Simulation summary

NaPb₃ (space group I4/mmm) by r2SCAN -> volume 29.4 Å³ per atom; vs measured: NaPb3 (Pm-3m): volume = 29.13 Å³/atom (diffraction)
Cs3K4Pb8 (space group R-3m) by r2SCAN -> magnetic moment 0.05 μB per atom
Ti6InAlN2 (space group P4/mmm) by r2SCAN -> volume 14.3 Å³ per atom
Li₉Sn₂Si (space group P-3m1) by the RPA on formation and cohesion (on PBEsol's orbitals) -> cohesive energy by the RPA 2.34 eV per atom
As₂SeS₂ (space group Cc) by r²SCAN+rVV10 -> magnetic moment 0.00 μB per atom
ZnAlPSe (space group Pmc21) by r2SCAN -> volume 21.9 Å³ per atom
BaLaPt7 (space group R-3m) by r2SCAN -> density 15.49 g/cm³, energy above competing phases 25 meV/atom, cohesive energy 5.90 eV/atom, states at Fermi level 0.51 per eV per atom
K2NaAlF6 (space group Fm-3m) by G0W0@r²SCAN -> least direct gap by G0W0 from r2SCAN 12.34 eV, excess of the least direct gap over the band gap by G0W0 from r2SCAN 0.00 eV
KNaNi₂O₄ (space group Cm) by r²SCAN+U -> magnetic moment 0.00 μB per atom
FeVO₄-II by PBEsol+DMFT at 600 K, paramagnetic -> largest instantaneous local moment along one axis by DMFT 4.71 μB, paramagnet's largest lasting local moment along one axis by DMFT 4.7 μB, gap of the paramagnet by DMFT 2.5 eV; vs measured: FeVO4 (phase I, P-1): band gap = 2.1 eV
CaLa₃Ni₄O₁₂ (space group Im-3) by r2SCAN -> density 6.70 g/cm³, energy above competing phases 33 meV/atom, cohesive energy 5.64 eV/atom, states at Fermi level 0.09 per eV per atom
YCuCl₄ (space group Pc) by r²SCAN+D4 -> magnetic moment 0.00 μB per atom